At the DFT-PBEsol level, orthorhombic Si₂Ge₃C (space group #44) shows a cell volume per atom of 18 Å3/atom.
At the HSE03 level, rhombohedral BaMgAu₂ (space group #166) shows a cell volume per atom of 27 Å3/atom.
According to ωB97X, trigonal CdMg₂O₃ (space group #156) has a cell volume per atom of 14 Å3/atom.
At the DFT-r2SCAN level, tetragonal WNi (space group #123) shows a cell volume per atom of 13 Å3/atom.
According to HISS, monoclinic Sn₄SSe₂Te (space group #10) has a cell volume per atom of 28 Å3/atom.
Experimentally, NaInI4 (P21/c) has a volume of 42.34 Å³/atom (diffraction). At the DFT-PBEsol level, NaInI4 (space group I-4) shows a cell volume per atom of 47 Å3/atom.
At the DFT (LDA) level, HfTa2NbC4 (space group Pmm2) shows a cell volume per atom of 11 Å3/atom.
According to MACE-MPA-0 (machine-learned potential), hexagonal MoRu₃ (space group #194) has a cell volume per atom of 14 Å3/atom.
According to PBE0+SOC, Mg2Hg2ZnS5 (space group Cm) has a cell volume per atom of 23 Å3/atom.
According to DFT-r2SCAN, tetragonal NaAlVO₄ (space group #82) has a cell volume per atom of 14 Å3/atom.
Experimentally, unstrained MoB (I41/amd) has a volume of 10.23 Å³/atom (diffraction). At the DFT-PBEsol level, CrB-type molybdenum monoboride (+0.8% biaxial strain parallel to (001)) shows a cell volume per atom of 10 Å3/atom.
At the DFT-PBEsol level, SrZn2As2 (space group P-3m1) shows a cell volume per atom of 22 Å3/atom.
At the r2SCAN+D3(BJ)-ATM level, orthorhombic HfPdIn (space group #63) shows a cell volume per atom of 19 Å3/atom.
Measurements on PtMn (P4/mmm) find a volume of 13.79 Å³/atom (diffraction). According to DFT-HSE06, CuAu-I-type PtMn has a cell volume per atom of 15 Å3/atom.
According to rigid-ion Morse (force field), LiCuAl2O4 (space group R-3m) (1 + 1 superlattice) has a cell volume per atom of 10 Å3/atom.
According to DFT-r2SCAN, monoclinic NaPS₂ (space group #15) has a cell volume per atom of 22 Å3/atom.
According to DFT-r2SCAN, BaRu2Sn (space group R-3m) has a cell volume per atom of 27 Å3/atom.
At the WC level, tetragonal ZrNb₂Al (space group #123) shows a cell volume per atom of 18 Å3/atom.
According to DFT-r2SCAN, tetragonal ScAgOSe (space group #129) has a cell volume per atom of 17 Å3/atom.
At the DFT-PBEsol level, rhombohedral Sr₂MgAg (space group #160) shows a cell volume per atom of 37 Å3/atom.
As measured, YH2 (Fm-3m) has a volume of 11.71 Å³/atom (diffraction). At the DFT-PBEsol level, δ-yttrium(II) hydride (space group #225) shows a cell volume per atom of 11 Å3/atom.
According to DFT-HSE06, tetragonal TaNb₂Mo₂Rh (space group #107) (pressure: 4 GPa) has a cell volume per atom of 16 Å3/atom.
According to vdW-DF3-opt1, orthorhombic molybdenum diphosphide (MoP₂) (space group #36) (-2% biaxial strain parallel to (100)) has a cell volume per atom of 14 Å3/atom.
At the DFT-r2SCAN level, orthorhombic GeSi₇ (space group #25) ([001] axis strained uniaxially by +2%) shows a cell volume per atom of 21 Å3/atom.
According to SCAN+rVV10, monoclinic WMo₂S₅Te (space group #8) has a cell volume per atom of 19 Å3/atom.
At the DFT-HSE06 level, Cu2Al2SeS3 (space group C2) (+1% uniaxial strain along [010]) shows a cell volume per atom of 19 Å3/atom.
At the DFT-HSE06 level, tetragonal Hf₁₀ZnCd (space group #139) shows a cell volume per atom of 22 Å3/atom.
At the r2SCAN+D3(BJ) level, cubic copper(I) tetracyanoborate (CuBC₄N₄) (space group #215) (-1.2% biaxial strain parallel to (111)) shows a cell volume per atom of 15 Å3/atom.
At the MACE-MPA-0 (machine-learned potential) level, tetragonal Ag₂Ni₅ (space group #139) shows a cell volume per atom of 13 Å3/atom.
According to DFT-PBEsol, Ge11C5 (space group P3m1) has a cell volume per atom of 17 Å3/atom.
At the vdW-DF3-opt1 level, tetragonal MgHgPb₂P₄ (space group #82) shows a cell volume per atom of 27 Å3/atom.
According to DFT (LDA), hexagonal iridium monoboride (IrB) (space group #194) has a cell volume per atom of 10 Å3/atom.